Sr2Pd3ZnGa4 (P-4m2, no. 115) was studied in DFT-PBEsol, where its calculated bandgap energy equals 0.00 eV.
AgAlO2 (P63/mmc) (-1.2% biaxial strain in the (11-20) plane) was studied in DFT-HSE06, where its calculated minimum direct band gap equals 4.167 eV, its median optical excitation energy equals 7.006 eV, its strain energy equals 4.796 meV atom⁻¹ and its mean biaxial stress (tension positive) equals -5.553 GPa.
Within DFT-r2SCAN, NdVO3 (Pm-3m) is found to have a DOS within ~0.2 eV of EF of 1.549 states/eV per atom and an electron spin polarization in an energy window around EF of 99.99 %.
Zn7STe6 (I-4m2, no. 119) was studied in DFT-r2SCAN, where its electron effective mass equals 0.13 m_e.
Au3Ge (Pm-3m) was studied in PET-OMat-S (machine-learned potential), where its ΔEf equals 0.08 eV per atom.
Within DFT-HSE06, orthorhombic tridymite (silica) (C222_1, no. 20) (+1.6% biaxial strain in the (010) plane) is found to have a largest Si–ligand distance in the first coordination shell of 1.609 Å.
Within DFT-r2SCAN, HfZr6N7 (R-3m) (at 3 GPa) is found to have a lattice parameter a of 3.220 Å, a lattice parameter c of 55.45 Å, a theoretical density of 8.242 g cm⁻³, an avg. NN distance rNN of 2.272 Å, a distance from hafnium to the closest atom in its first coordination shell of 2.240 Å and a largest Hf–ligand distance in the first coordination shell of 2.240 Å.
Within PET-OMat-S (machine-learned potential), MgCu4Sn-type MgLuNi4 (remark: without LO-TO splitting) is found to have a highest-frequency Γ mode without LO–TO splitting of 318 cm^-1.
Within DFT-HSE06, W2Pt4Ni3 (C2/m) is found to have a DOS within ~0.2 eV of EF of 0.348 states/eV per atom.
La3Ga5SnO14 (P321, no. 150) (-3% biaxial strain in the (0001) plane, other dimensions held) was studied in DFT-r2SCAN, where its calculated bandgap energy equals 4.34 eV. As measured, unstrained La3Ga5SnO14 (langasite family, P321) has a band gap of 4.6 eV.
Within DFT-r2SCAN, Ni7Ge (Fm-3m, no. 225) is found to have a magnetic moment of 0.48 μB per atom.
PdFe8Pt3 (P2/m, no. 10) was studied in HISS (remark: doubtful: the cell isn't fully relaxed), where its mean atomic volume equals 14.3 Å^3/atom.
MoMnIrGe (F-43m, no. 216) was studied in rSCAN (remark: doubtful), where its mean atomic volume equals 14.0 Å^3/atom.
Within DFT-PBEsol, Al5N2P2Sb (I-4m2, no. 119) is found to have a ΔEf of -0.53 eV per atom.
LiGeBiTe3 (P3m1, no. 156) was studied in DFT-r2SCAN, where its calculated bandgap energy equals 1.12 eV.
Ba5Bi2O2 (P4/mmm) was studied in SCAN, where its electron effective mass equals 0.18 m_e.
Within DFT-HSE06, stannite-type CuMn2InSe4 (I-42m) is found to have a lattice parameter a of 5.865 Å, a lattice parameter c of 11.78 Å, a theoretical density of 4.951 g cm⁻³, an avg. NN distance rNN of 2.504 Å, a distance from indium to the closest atom in its first coordination shell of 2.602 Å and a largest In–ligand distance in the first coordination shell of 2.602 Å. Experimentally, it has a = 5.811, c = 11.574 Å (powder X-ray diffraction).
BaAg2SiS3Se (P2_1, no. 4) was studied in vdW-DF-C09, where its harmonic mean of the directional hole effective masses equals 0.511 m_e.
Within SevenNet-0 (machine-learned potential), Ga3Al3N5As (Pmm2, no. 25) (remark: doubtful: it relaxed to a cell whose proportions differ from the given one's by over 8%) is found to have an incompressibility of 154 GPa.
cubic BaTiO3 (Pm-3m) (-2.4% biaxial strain in the (001) plane) was studied in DFT (LDA), where its electron effective mass equals 0.55 m_e. Measurements on unstrained BaTiO3 (P4mm) find an electron mass of 6.5 m_e.
4H-zinc sulphide (-0.5% biaxial strain in the (11-20) plane) was studied in Stillinger-Weber (force field), where its strain energy equals 0.303 meV atom⁻¹ and its mean biaxial stress (tension positive) equals -0.497 GPa.
Al2GeSe (I-42d) (-1.6% biaxial strain in the (001) plane) was studied in MS1, where its electron effective mass equals 0.34 m_e.
Within DFT-PBEsol, YSn2 (I41/amd) is found to have a lowest optical phonon frequency at Γ (imaginary shown as negative) of 23.91 cm^-1.
Within HISS, LiLuNiSn (F-43m) is found to have a calculated minimum direct band gap of 1.083 eV and a harmonic mean of the directional hole effective masses of 0.196 m_e.
V3Cr2Al (P4/mmm, no. 123) was studied in DFT-r2SCAN, where its mean atomic volume equals 12.9 Å^3/atom.
Within DFT-r2SCAN, CoNi2Sn3 (P-3m1, no. 164) is found to have a ΔEf of 0.19 eV per atom.
Within DFT-PBEsol, RuGe2 (I4/mcm, no. 140) is found to have an incompressibility of 172 GPa.
Within GFN1-xTB (tight binding), Pb5SnZnSe7 (R3m, no. 160) (+1% uniaxial strain along [0001]) is found to have a strain energy of 0.289 meV atom⁻¹ and a σ (uniaxial, tension positive) of 0.361 GPa.
Within DFT-PBEsol, Cd5ZnS3Se3 (P3m1, no. 156) is found to have a calculated bandgap energy of 0.62 eV.
Within v2-sregTM, V6MoFe (P4/mmm, no. 123) is found to have a DOS within ~0.2 eV of EF of 1.009 states/eV per atom.
MnFe2PdPt2 (P4mm, no. 99) (on the lattice of MnFe2PdNi2) was studied in HSEsol, where its DOS within ~0.2 eV of EF equals 0.296 states/eV per atom, its electron spin polarization in an energy window around EF equals -46.04 % and its maximum local spin moment equals 4.175 μ_B.
trippkeite copper(II) metaarsenite (+1.5% biaxial strain in the (110) plane) was studied in PBE0, where its calculated bandgap energy equals 4.23 eV.